cubic V3Ag (#221) by WC -> density of states within about 0.2 eV of the Fermi energy 1.686 states/eV per atom, average Fermi velocity 2.360 10⁵ m/s
orthorhombic Ru4Co2PdNi (#38) by DFT-r2SCAN -> density of states within about 0.2 eV of the Fermi energy 0.985 states/eV per atom, near-E_F spin polarization 8.53 %, maximum spin magnetic moment on a single atom 1.851 Bohr magnetons
hexagonal Mo4AlRuN2 (#187) by DFT-PBEsol -> density of states within about 0.2 eV of the Fermi energy 0.629 states/eV per atom
NbAg3 (P4/nmm), -1.5% uniaxial strain along [001], other dimensions held by DFT-HSE06 -> density of states within about 0.2 eV of the Fermi energy 0.370 states/eV per atom
monoclinic GeC (#11), at a pressure of 2.5 GPa by DFT-PBEsol -> density of states within about 0.2 eV of the Fermi energy 0.163 states/eV per atom
cubic UAgCu4 (#216) by HISS (remark: not the ground state) -> density of states within about 0.2 eV of the Fermi energy 0.727 states/eV per atom, near-E_F spin polarization 46.68 %, maximum spin magnetic moment on a single atom 1.859 Bohr magnetons
orthorhombic Ti3Ir2PdGaAl2 (#38) by DFT (LDA) -> density of states within about 0.2 eV of the Fermi energy 0.448 states/eV per atom
L10 CoPt (P4/mmm), -2.25% biaxial strain in the (001) plane by DFT-PBEsol -> density of states within about 0.2 eV of the Fermi energy 0.993 states/eV per atom, average Fermi velocity 4.140 10⁵ m/s, near-E_F spin polarization -59.91 %, maximum spin magnetic moment on a single atom 1.825 Bohr magnetons, half-trace of the in-plane stress tensor (compression negative) -11.08 GPa [experiment: CoPt (P4/mmm): ordered moment 1.7 μB (for Co, on a powder)]